- Al1 As1 Cd1 S1 (space group R3m): HSE06 hybrid DFT lattice constant a 4.064 Å, lattice constant c 20.08 Å, density 4.274 g/cm³, mean distance to the nearest neighbour 2.403 Å, mean distance from Al to its 4 nearest neighbours 2.422 Å
- fluorite-type radium difluoride: HSE06 hybrid DFT lattice constant a 6.400 Å, density 6.689 g/cm³, mean distance to the nearest neighbour 2.771 Å, mean distance from Ra to its 8 nearest neighbours 2.771 Å [experiment: a = 6.368 Å (fluorite type), density 6.7 g/cm³ (cubic, 298 K)]
- 3R-LaCuO2, Cd(Cu), with 12.5% cadmium: r2SCAN meta-GGA lattice constant a 3.844 Å, lattice constant c 17.23 Å, mean distance from the doped site to its 2 nearest neighbours 2.131 Å, change in volume per atom 1.559 %
- C4 Si2 Ti5 W1 (space group P3m1), Ge(Si) (next to 6 Ti), on 1 of 8 sublattice sites: r2SCAN meta-GGA lattice constant a 3.075 Å, lattice constant c 17.53 Å, mean distance from the doped site to its 6 nearest neighbours 2.711 Å, change in volume per atom 0.298 %
- MgCd7Te8 (space group R3m), Se substituting for Te (site 2 of 8), 1 in 24: r2SCAN meta-GGA lattice constant a 4.618 Å, lattice constant c 90.40 Å, mean distance from the doped site to its 4 nearest neighbours 2.692 Å, change in volume per atom -0.803 %
- Cr1 Ru2 Zn1 (space group P4/mmm): r2SCAN meta-GGA lattice constant a 2.914 Å, lattice constant c 6.105 Å
- Zr6Ti10PN15 (space group C222): r2SCAN meta-GGA lattice constant a 6.273 Å, lattice constant b 17.78 Å, lattice constant c 6.273 Å
- Cd3HgS4 (space group Pm): r2SCAN meta-GGA lattice constant a 6.787 Å, lattice constant b 4.173 Å, lattice constant c 7.219 Å
- Ag3Ga2Al6 (space group R-3m): r2SCAN meta-GGA lattice constant a 2.911 Å, lattice constant c 74.00 Å
- titanium disilicide (space group P3_212), Mg(Si), on 1 of 18 sublattice sites: r2SCAN meta-GGA lattice constant a 4.741 Å, lattice constant c 6.603 Å, mean distance from the doped site to its 10 nearest neighbours 2.744 Å, change in volume per atom 2.148 %
- Cr1 H6 Sc2 (space group Fm-3m), vanadium substituting for Cr, on 1 of 4 sublattice sites: r2SCAN meta-GGA lattice constant a 6.574 Å, mean distance from the doped site to its 6 nearest neighbours 1.739 Å, change in volume per atom 1.593 %
- In1 Ti2 (space group P6_3/mmc): r2SCAN meta-GGA lattice constant a 4.732 Å, lattice constant c 5.689 Å
- Ga4 Mg2 Y1 (space group C2/c): DFT (PBEsol) lattice constant a 16.26 Å, lattice constant b 5.788 Å, lattice constant c 5.809 Å, density 5.094 g/cm³, mean distance to the nearest neighbour 2.661 Å, β of the conventional cell 96.75 °
- Bi1 Sb3 Y4 (space group Pm-3m), As(Bi), on 1 of 4 sublattice sites: r2SCAN meta-GGA lattice constant a 6.209 Å, mean distance from the doped site to its 6 nearest neighbours 2.990 Å, change in volume per atom -1.445 %
- As2 Hg1 (space group P-3m1): DFT (PBEsol) lattice constant a 3.701 Å, lattice constant c 5.654 Å, density 8.677 g/cm³, mean distance to the nearest neighbour 2.704 Å, shortest distance between two atoms 2.546 Å
- La1 Na1 O6 Sn2 (space group P4/mmm): r2SCAN meta-GGA lattice constant a 4.025 Å, lattice constant c 8.161 Å, density 6.220 g/cm³, mean distance to the nearest neighbour 2.175 Å, mean distance from Na to its 12 nearest neighbours 2.974 Å
- chalcopyrite CdSnAs2 (space group I-42d), Fe substituting for Cd, 1 in 8: r2SCAN meta-GGA lattice constant a 6.119 Å, lattice constant c 11.94 Å, mean distance from the doped site to its 4 nearest neighbours 2.476 Å, change in volume per atom -1.585 %
- Bi4 Ga1 In3 (space group P-43m), Si(Ga), on 1 of 4 sublattice sites: r2SCAN meta-GGA lattice constant a 6.478 Å, mean distance from the doped site to its 10 nearest neighbours 3.207 Å, change in volume per atom 0.920 %
- diindium selenide (space group P6_3/mmc): r2SCAN meta-GGA lattice constant a 4.178 Å, lattice constant c 11.16 Å
- Be3 Te4 Zn1 (space group P-43m): DFT (PBEsol) lattice constant a 5.730 Å, density 5.321 g/cm³, mean distance to the nearest neighbour 2.466 Å, mean distance from Te to its 4 nearest neighbours 2.482 Å
- magnesium aluminium oxide (space group Cmcm), Na(Al), with 12.5% sodium: r2SCAN meta-GGA lattice constant a 2.811 Å, lattice constant b 9.367 Å, lattice constant c 9.451 Å, mean distance from the doped site to its 6 nearest neighbours 2.172 Å, change in volume per atom 4.287 %
- Hf3PTe3 (space group P21/m): r2SCAN meta-GGA lattice constant a 8.025 Å, lattice constant b 3.910 Å, lattice constant c 11.14 Å
- Ga1 Mn1 Rh2 (space group Fm-3m), Ni(Mn), with 12.5% nickel: r2SCAN meta-GGA lattice constant a 6.009 Å, mean distance from the doped site to its 8 nearest neighbours 2.568 Å, change in volume per atom -0.611 %
- Ge1 La2 Ru2 Si1 (space group P4mm), Pb(Si), on 1 of 4 sublattice sites: r2SCAN meta-GGA lattice constant a 4.338 Å, lattice constant c 7.188 Å, mean distance from the doped site to its 4 nearest neighbours 2.762 Å, change in volume per atom 3.046 %
- HfPdIn (space group P-62m): r2SCAN meta-GGA lattice constant a 7.503 Å, lattice constant c 3.517 Å, density 11.62 g/cm³, mean distance to the nearest neighbour 2.773 Å, shortest distance between two atoms 2.685 Å
- Ca5 Ir3 O12 (space group P-62m), Sr(Ca) (6-fold site), on 1 of 10 sublattice sites: r2SCAN meta-GGA lattice constant a 9.437 Å, lattice constant c 3.223 Å, mean distance from the doped site to its 6 nearest neighbours 2.490 Å, change in volume per atom 1.190 %
- Sc2Rh5CuB2 (space group P4/mbm), Li substituting for Cu, 1 in 4: r2SCAN meta-GGA lattice constant a 9.227 Å, lattice constant c 3.037 Å, mean distance from the doped site to its 8 nearest neighbours 2.601 Å, change in volume per atom -0.100 %
- BaHfWN4 (space group P21/m): HSE06 hybrid DFT lattice constant a 5.727 Å, lattice constant b 5.878 Å, lattice constant c 7.365 Å, density 7.848 g/cm³, mean distance to the nearest neighbour 1.985 Å, β of the conventional cell 108.5 °
- zinc blende ZnTe, Ir(Zn), on 1 of 16 sublattice sites: r2SCAN meta-GGA lattice constant a 6.110 Å, change in volume per atom -0.196 %
- yavapaiite-type BaZrP2O8: HSE06 hybrid DFT lattice constant a 8.658 Å, lattice constant b 5.319 Å, lattice constant c 7.919 Å [experiment: a = 8.563, b = 5.308, c = 7.896 Å (298 K, powder X-ray diffraction, on the paper's own axes)]
- Cu3 Si2 Sr1 (space group P6_3/mmc), As(Si), on 1 of 12 sublattice sites: r2SCAN meta-GGA lattice constant a 4.033 Å, lattice constant c 14.44 Å, mean distance from the doped site to its 7 nearest neighbours 2.686 Å, change in volume per atom 0.585 %
- monoclinic cobalt metagermanate: HSE06 hybrid DFT lattice constant a 9.666 Å, lattice constant b 9.074 Å, lattice constant c 5.185 Å [experiment: a = 9.662, b = 8.993, c = 5.17 Å (monoclinic pyroxene, 300 K, powder XRD, on the paper's own axes)]